Formula; Symmetry; Functional; Volume per atom [Å³/atom]; measured
Zn2CdSSe2; P1; MACE-MPA-0 (machine-learned potential); 24.5; -
S2 W1; P6_3/mmc, No. 194; rVV10; 18.5; volume 17.68 Å³/atom (diffraction)